Calculated properties

Crystal	Space group	System	Theory	CBM effective mass [m0]	measured
hexagonal LaAlSiO	P63mc	at 5 GPa	mTASK	0.29	-
rhombohedral BaAl2ZrO6	R32	on the lattice of BaAl2TiO6	MS1	1.55	-
trigonal InAl3SbAs3	P3m1	-	TASK	0.15	-
rhombohedral Mg7S5SeTe	R3m	-	DFT-PBEsol	0.24	-
wurtzite zinc sulfide	P63mc	+2.4% shear strain between [1-100] and [11-20]	PBEsol+D3(BJ)	0.16	unstrained ZnS (P63mc): electron mass = 0.28 m_e (experimental value quoted from Madelung's 1992 compilation)
rhombohedral BaReF6	R-3m	-	DFT-PBEsol	3.72	-
MgCdZn4Se6	P3m1	-0.75% uniaxial strain along [1-100]	GLLB-SC	0.13	-
Nb2Ru3Sn2	R3m	-	mTASK	0.26	-